Task: estimate the GGA-PBEsol result for CuBiO2 (P4mm).
Answer: average volume per atom 13.9 Å^3/atom

Q: What does r²SCAN give for Zn₃P₂ (Pn3̄m) (under 1.5 GPa)?
A: The average volume per atom is 17.7 Å^3/atom.
Experiment gives Zn3P2 (P42/nmc) at ambient pressure a volume of 18.59 Å³/atom (diffraction).

Task: estimate the GGA-PBEsol result for Ga₄SbAs₃ (P4̄3m).
Answer: average volume per atom 24.1 Å^3/atom

Q: What does GGA-PBEsol give for SnHfZn₂O₆ (R3) (under 4 GPa)?
A: The average volume per atom is 11.1 Å^3/atom.